Calculated properties

Fe2TiV3(PO4)6 (space group P1, No. 1) | r2SCAN+U | formation energy from the elements -2.50 eV/atom
Ti3Pd4Sb4 (space group Pm) | DFT-r2SCAN | Drude plasma energy ħΩ_p 1.29 eV | v_F,rms 2.10 ×10⁵ m/s | ρλ 64.0 ×10⁻¹⁶ Ω m² | minimum plasma frequency 1.11 eV | ω_p,max 1.46 eV | ρ_0λ along the best axis 55.4 ×10⁻¹⁶ Ω m²
Fr2LiCmBr6 (space group Fm-3m, No. 225) | r2SCAN+rVV10 | per-atom curium 6d orbital population (occupied states) 1.8 | per-atom curium 5f orbital population (occupied states) 7.1 | occupied Cm 5f band center relative to the VBM -1.70 eV | occupation n_4p per Br atom 5.5 | Br 4p-band center vs. VBM (occupied states) -1.26 eV
YRhGa3Ge (space group I4mm, No. 107) | DFT-r2SCAN | imaginary part of the interband dielectric function at 0.5 eV 76 | imaginary part of the interband dielectric function at 0.75 eV 47 | imaginary part of the interband dielectric function at 1 eV 36 | imaginary part of the interband dielectric function at 1.25 eV 30 | imaginary part of the interband dielectric function at 1.5 eV 23 | imaginary part of the interband dielectric function at 2 eV 21
layered perovskite distrontium ruthenate | DFT-r2SCAN | strontium 4d density of states at the Fermi energy per eV per strontium atom 0.030 | ruthenium 4d density of states at the Fermi energy per eV per ruthenium atom 1.00 | oxygen 2p density of states at the Fermi energy per eV per oxygen atom 0.11
Ni2RhTe3 (space group P21/m, No. 11) | r2SCAN+rVV10 | nickel 3d density of states at the Fermi energy per eV per nickel atom 0.72 | rhodium 4d density of states at the Fermi energy per eV per rhodium atom 0.74 | tellurium 5s density of states at the Fermi energy per eV per tellurium atom 0.017 | tellurium 5p density of states at the Fermi energy per eV per tellurium atom 0.55
C10H18O4 (space group P-1, No. 2) | r2SCAN+rVV10 shifted to the HSE06 gap | index of refraction at 50° to the b-axis for a wavelength of 589 nm 1.51 | principal refractive index at 589 nm (42° from a) 1.58 | n(589 nm) at 28° from c 1.64
Hf6ZnIn2 (space group P-62m, No. 189) | DFT-r2SCAN | main component V_zz of the EFG tensor at Zn 3.04 ×10²¹ V/m² | η_Q(Zn) 0.00 | magnitude of the Zn quadrupole coupling constant 8.97 MHz | frequency of the uppermost Zn NQR line 2.69 MHz | main component V_zz of the EFG tensor at In 17.7 ×10²¹ V/m² | η_Q(In) 0.00
Mg8Pt2In (space group C2/m, No. 12) | DFT-r2SCAN | absorption cross section per unit volume of a small sphere in water from 400 to 700 nm 13 μm²/μm³ | absorption cross section per unit volume of a small sphere in water from 700 to 1350 nm 2.7 μm²/μm³
Ta2OTe4Br10 (space group P-1, No. 2) | r2SCAN+rVV10 | average volume per atom 31.1 A^3/atom; vs lab value: volume = 31.20 Å³/atom (diffraction)
PtSbS4 (space group C2/m, No. 12) | r2SCAN+rVV10 | K_0 40 GPa
Cu2Fe3V(PO4)6 (space group P1, No. 1) | r2SCAN+U | 45 component of the elastic stiffness tensor in Voigt notation 6.0 GPa | 46 component of the elastic stiffness tensor in Voigt notation 0.1 GPa | 56 component of the elastic stiffness tensor in Voigt notation 7.3 GPa